Computed values

Within DFT (r2SCAN), Co2Ga2GeSb (R3m) is found to have a magnetic moment of 0.0 μB per atom.
Within DFT (r2SCAN), Bi2Mg4O9 (No. 60) is found to have a magnetic moment of 0.0 μB per atom.
CdZnSeS (No. 33) was studied in hybrid DFT (HSE06), where its calculated least direct gap equals 2.25 eV and its calculated band gap with spin-orbit coupling equals 2.18 eV. In experiments on Cd0.5Zn0.5S0.5Se0.5 (wurtzite, P63mc), the band gap is 2.45 eV (film, 300 K, optical transmission).
GaVSi7O18 (No. 1) was studied in hybrid DFT (HSE06), where its calculated band gap equals 4.8 eV.
Within DFT (r2SCAN), CuMgHgAlTe4 (No. 82) is found to have a formation energy of -0.5 eV per atom.
CsLaRu4As4 (No. 123) was studied in DFT (r2SCAN), where its bulk modulus equals 67 GPa.
Within DFT (r2SCAN), Mg4Rh3Pt9 (No. 221) is found to have a density of 15.01 g/cm³, an energy above competing phases of 28 meV/atom, a cohesive energy of 5.18 eV/atom and a states at Fermi level of 0.69 per eV per atom.
Within band alignment in G0W0 (on r²SCAN's bands), the (100) surface of Mg3HfBe2B26 (P-1) is found to have an ionisation energy by G0W0 at the most stable face of 5.09 eV and an electron affinity by G0W0 of 4.00 eV.